{"compound": "Pd3NiCu2", "space_group": "P4/mmm", "method": "DFT-r2SCAN", "B0 [GPa]": 179}
{"compound": "Cs2 O1", "system": "sheet", "method": "optB88-vdW", "remark": "doubtful: the pseudopotential, basis or grid may have caused an error", "theoretical energy band gap [eV]": 1.6}
{"compound": "Ni5Al3", "space_group": "P3m1", "method": "DFT-PBEsol", "theoretical energy band gap [eV]": 0.0}
{"compound": "cubic Ca2 Fe1 Mo1 O6", "space_group": "Fm3̄m", "method": "WC", "net spin moment [μB per atom]": 0.1, "expt.": "Ca2 Fe1 Mo1 O6 (P21/c): net moment = 0.36 μB/atom (give or take 0.1, with Fe on 4% of the Mo sites, at 5 K, by SQUID magnetometry, on a polycrystal)"}